Computed values

Formula  Space group  Case  experiment  Functional  Remark  Result
Cu3SbSe4  I-42m  -2.25% biaxial strain in the (110) plane  Cu3SbSe4 (permingeatite, I-42m): a = 5.631, c = 11.23 Å (natural mineral, minor As on Sb site); unstrained Cu3SbSe4 (I-42m): density 6 g/cm³ (298 K, pycnometric)  r2SCAN meta-GGA  -  a-axis length 5.667 angstrom; unit-cell parameter c 11.04 angstrom; mass per unit volume 5.892 g/cm³; avg. NN distance rNN 2.406 angstrom; shortest center-to-vertex distance in the Sb coordination polyhedron 2.582 angstrom; longest Sb–X distance (X = first-shell neighbor) 2.614 angstrom
Ni5CuGa4  P4/mmm  -1.6% biaxial strain in the (001) plane  -  r2SCAN meta-GGA  -  a-axis length 2.834 angstrom; unit-cell parameter c 14.51 angstrom; mass per unit volume 9.061 g/cm³; avg. NN distance rNN 2.464 angstrom; shortest center-to-vertex distance in the Ni coordination polyhedron 2.432 angstrom; longest Ni–X distance (X = first-shell neighbor) 2.957 angstrom
orthorhombic Eu2BiSb2  Immm, no. 71  -  -  DFT (PBEsol)  -  a-axis length 4.404 angstrom; unit-cell parameter b 7.678 angstrom; unit-cell parameter c 8.781 angstrom; mass per unit volume 8.461 g/cm³; avg. NN distance rNN 3.183 angstrom; shortest center-to-vertex distance in the Bi coordination polyhedron 3.187 angstrom
monoclinic MnCo2Pt8  C2/m, no. 12  -3% biaxial strain in the (100) plane  -  DFT (PBEsol)  -  a-axis length 14.23 angstrom; unit-cell parameter b 3.724 angstrom; unit-cell parameter c 5.898 angstrom; mass per unit volume 18.99 g/cm³; avg. NN distance rNN 2.606 angstrom; shortest center-to-vertex distance in the Mn coordination polyhedron 2.629 angstrom
MgCu2SiS4  Pmn21  +0.5% biaxial strain in the (001) plane  MgCu2SiS4 (Pmn21): a = 7.563, b = 6.448, c = 6.179 Å (single crystal, single-crystal X-ray diffraction, on the paper's own axes); unstrained MgCu2SiS4 (orthorhombic, Pmn21): density 3.392 g/cm³ (from X-ray cell)  HSE06 hybrid DFT  -  a-axis length 7.599 angstrom; unit-cell parameter b 6.496 angstrom; unit-cell parameter c 6.174 angstrom; mass per unit volume 3.353 g/cm³; avg. NN distance rNN 2.219 angstrom; shortest center-to-vertex distance in the Mg coordination polyhedron 2.436 angstrom
orthorhombic CdZnTe2  Fdd2, no. 43  -  -  HSE06 hybrid DFT  -  a-axis length 9.001 angstrom; unit-cell parameter b 9.001 angstrom; unit-cell parameter c 12.63 angstrom; mass per unit volume 5.622 g/cm³; avg. NN distance rNN 2.709 angstrom
Ag2Cu2Al  Imm2  -2% uniaxial strain along [100]  -  r2SCAN meta-GGA  -  a-axis length 2.829 angstrom; unit-cell parameter b 3.585 angstrom; unit-cell parameter c 14.18 angstrom; mass per unit volume 8.538 g/cm³; avg. NN distance rNN 2.654 angstrom; shortest center-to-vertex distance in the Al coordination polyhedron 2.598 angstrom
tetragonal TiSiP  P4/nmm, no. 129  -  -  r2SCAN meta-GGA  -  a-axis length 3.387 angstrom; unit-cell parameter c 7.713 angstrom; mass per unit volume 4.014 g/cm³; avg. NN distance rNN 2.503 angstrom; shortest center-to-vertex distance in the Si coordination polyhedron 2.395 angstrom; longest Si–X distance (X = first-shell neighbor) 2.690 angstrom
tetragonal Ba2TlSbO6  P4/mmm, no. 123  -  -  r2SCAN meta-GGA  -  a-axis length 4.198 angstrom; unit-cell parameter c 8.638 angstrom; mass per unit volume 7.601 g/cm³; avg. NN distance rNN 2.216 angstrom
trigonal Pd2AuTe6  P-31m, no. 162  -1.2% biaxial strain in the (0001) plane  -  r2SCAN meta-GGA  -  a-axis length 7.046 angstrom; unit-cell parameter c 5.259 angstrom; mass per unit volume 8.633 g/cm³; avg. NN distance rNN 2.730 angstrom; shortest center-to-vertex distance in the Au coordination polyhedron 2.817 angstrom; longest Au–X distance (X = first-shell neighbor) 2.817 angstrom
monoclinic C5H5FBrN  P2_1/m, no. 11  at 3 GPa  -  HSE06+D3  -  a-axis length 6.321 angstrom; unit-cell parameter b 5.637 angstrom; unit-cell parameter c 7.781 angstrom; mass per unit volume 2.186 g/cm³; avg. NN distance rNN 1.187 angstrom; shortest center-to-vertex distance in the N coordination polyhedron 1.059 angstrom
rhombohedral Zr2TiS3Se3  R3, no. 146  -  -  HSE06+D3  -  a-axis length 6.297 angstrom; unit-cell parameter c 18.34 angstrom; mass per unit volume 4.457 g/cm³; avg. NN distance rNN 2.503 angstrom; shortest center-to-vertex distance in the S coordination polyhedron 2.447 angstrom; longest S–X distance (X = first-shell neighbor) 2.535 angstrom
tetragonal CuAlOSe  P4/nmm, no. 129  at 2 GPa  -  r2SCAN+rVV10  -  a-axis length 3.494 angstrom; unit-cell parameter c 8.646 angstrom; mass per unit volume 5.835 g/cm³; avg. NN distance rNN 2.199 angstrom; shortest center-to-vertex distance in the Al coordination polyhedron 1.923 angstrom; longest Al–X distance (X = first-shell neighbor) 1.923 angstrom
rhombohedral SnGe3Si10  R3m, no. 160  -  -  r2SCAN meta-GGA  -  a-axis length 3.926 angstrom; unit-cell parameter c 67.69 angstrom; mass per unit volume 3.403 g/cm³; avg. NN distance rNN 2.387 angstrom; shortest center-to-vertex distance in the Ge coordination polyhedron 2.380 angstrom; longest Ge–X distance (X = first-shell neighbor) 2.527 angstrom
tetragonal UNi2P2  I4/mmm, no. 139  +1.5% uniaxial strain along [110]  -  DFT (PBEsol)  -  a-axis length 3.738 angstrom; unit-cell parameter c 9.750 angstrom; mass per unit volume 10.18 g/cm³; avg. NN distance rNN 2.378 angstrom; shortest center-to-vertex distance in the P coordination polyhedron 2.254 angstrom; longest P–X distance (X = first-shell neighbor) 2.354 angstrom
rhombohedral CO2  R-3c, no. 167  at 4 GPa  CO2 (solid, Pa-3) at ambient pressure: density 1595.2 kg/m³ (173.15 K, solid at equilibrium with its vapour)  HSE06+D3  -  a-axis length 9.268 angstrom; unit-cell parameter c 11.43 angstrom; mass per unit volume 2.062 g/cm³; avg. NN distance rNN 1.160 angstrom; shortest center-to-vertex distance in the O coordination polyhedron 1.160 angstrom; longest O–X distance (X = first-shell neighbor) 1.160 angstrom
tetragonal RhCu3  I4/mmm, no. 139  -  -  r2SCAN meta-GGA  -  a-axis length 3.689 angstrom; unit-cell parameter c 7.166 angstrom; mass per unit volume 9.995 g/cm³; avg. NN distance rNN 2.571 angstrom; shortest center-to-vertex distance in the Cu coordination polyhedron 2.571 angstrom; longest Cu–X distance (X = first-shell neighbor) 2.609 angstrom
tetragonal Nb4Sn3  I4/mmm, no. 139  -  -  r2SCAN meta-GGA  -  a-axis length 3.604 angstrom; unit-cell parameter c 21.14 angstrom; mass per unit volume 8.803 g/cm³; avg. NN distance rNN 2.928 angstrom
orthorhombic InAlSe3  Cmc2_1, no. 36  -1.5% biaxial strain in the (010) plane  -  HSE06+D3  -  a-axis length 3.859 angstrom; unit-cell parameter b 20.82 angstrom; unit-cell parameter c 6.329 angstrom; mass per unit volume 4.946 g/cm³; avg. NN distance rNN 2.429 angstrom; shortest center-to-vertex distance in the Al coordination polyhedron 2.343 angstrom
tetragonal W3MoCu2Co10  P4/mmm, no. 123  -  -  r2SCAN meta-GGA  -  a-axis length 5.183 angstrom; unit-cell parameter c 6.926 angstrom; mass per unit volume 12.17 g/cm³; avg. NN distance rNN 2.516 angstrom; shortest center-to-vertex distance in the Co coordination polyhedron 2.512 angstrom; longest Co–X distance (X = first-shell neighbor) 2.593 angstrom
monoclinic Ba2Zn4Si3GeO14  Pm, no. 6  -  -  r2SCAN meta-GGA  -  a-axis length 7.612 angstrom; unit-cell parameter b 6.648 angstrom; unit-cell parameter c 7.653 angstrom; mass per unit volume 4.429 g/cm³; avg. NN distance rNN 1.783 angstrom; β (conventional cell) 117.4 °
orthorhombic HfO3  Cmcm, no. 63  +1% biaxial strain in the (010) plane  -  r2SCAN+D3(BJ)  -  a-axis length 4.035 angstrom; unit-cell parameter b 14.28 angstrom; unit-cell parameter c 3.240 angstrom; mass per unit volume 8.062 g/cm³; avg. NN distance rNN 1.827 angstrom; shortest center-to-vertex distance in the O coordination polyhedron 1.504 angstrom
tetragonal WO3  P4/ncc, no. 130  -  a = 5.288, c = 7.863 Å (diffraction); WO3 (P21/c): density 7.16 g/cm³ (specific gravity)  DFT (PBEsol)  doubtful: the cell's symmetry or starting geometry may have kept it from a lower structure  a-axis length 5.335 angstrom; unit-cell parameter c 7.828 angstrom; mass per unit volume 6.910 g/cm³
AgCuIn  P-6m2  at 9 GPa  -  r2SCAN meta-GGA  -  a-axis length 4.499 angstrom; unit-cell parameter c 10.86 angstrom; mass per unit volume 9.990 g/cm³; avg. NN distance rNN 2.607 angstrom; shortest center-to-vertex distance in the In coordination polyhedron 2.597 angstrom; longest In–X distance (X = first-shell neighbor) 2.984 angstrom
rhombohedral Ti3O  R32, no. 155  at 8 GPa  -  r2SCAN meta-GGA  -  a-axis length 5.061 angstrom; unit-cell parameter c 28.21 angstrom; mass per unit volume 5.082 g/cm³; avg. NN distance rNN 2.045 angstrom; shortest center-to-vertex distance in the O coordination polyhedron 2.044 angstrom; longest O–X distance (X = first-shell neighbor) 2.049 angstrom
Zr4C2TeSe  P-6m2  -  -  r2SCAN meta-GGA  -  a-axis length 3.521 angstrom; unit-cell parameter c 12.93 angstrom; mass per unit volume 7.120 g/cm³; avg. NN distance rNN 2.486 angstrom
monoclinic In2TaNbO8  P2, no. 3  -2.4% biaxial strain in the (010) plane  -  DFT (PBEsol)  -  a-axis length 4.729 angstrom; unit-cell parameter b 5.959 angstrom; unit-cell parameter c 5.035 angstrom; mass per unit volume 7.393 g/cm³; avg. NN distance rNN 1.950 angstrom; shortest center-to-vertex distance in the Ta coordination polyhedron 1.896 angstrom
monoclinic Mg4Ag2Au4InHg  P2/m, no. 10  -  -  r2SCAN meta-GGA  -  a-axis length 5.782 angstrom; unit-cell parameter b 4.683 angstrom; unit-cell parameter c 8.113 angstrom; mass per unit volume 10.71 g/cm³; avg. NN distance rNN 2.778 angstrom; β (conventional cell) 90.47 °
NaHgF3  R3c  -  -  DFT (PBEsol)  -  a-axis length 5.861 angstrom; unit-cell parameter c 15.17 angstrom; mass per unit volume 6.193 g/cm³; avg. NN distance rNN 2.263 angstrom
orthorhombic Bi2Te3  Fdd2, no. 43  -  Bi2Te3 (R-3m): density 7.7 g/cm³ (300 K)  DFT (PBEsol)  -  a-axis length 13.39 angstrom; unit-cell parameter b 14.04 angstrom; unit-cell parameter c 7.285 angstrom; mass per unit volume 7.765 g/cm³; avg. NN distance rNN 3.041 angstrom; shortest center-to-vertex distance in the Bi coordination polyhedron 3.001 angstrom
cubic Mo15Co  Pm-3m, no. 221  -0.75% uniaxial strain along [111]  -  DFT (PBEsol)  -  a-axis length 6.220 angstrom; mass per unit volume 10.34 g/cm³; avg. NN distance rNN 2.675 angstrom; shortest center-to-vertex distance in the Co coordination polyhedron 2.676 angstrom; longest Co–X distance (X = first-shell neighbor) 2.700 angstrom; mean lateral strain ε_lat 0.244 %
rhombohedral CuCrTe2  R-3m, no. 166  -  -  DFT (PBEsol)  -  a-axis length 3.955 angstrom; unit-cell parameter c 23.08 angstrom; mass per unit volume 5.907 g/cm³; avg. NN distance rNN 2.488 angstrom; shortest center-to-vertex distance in the Cu coordination polyhedron 2.419 angstrom; longest Cu–X distance (X = first-shell neighbor) 2.419 angstrom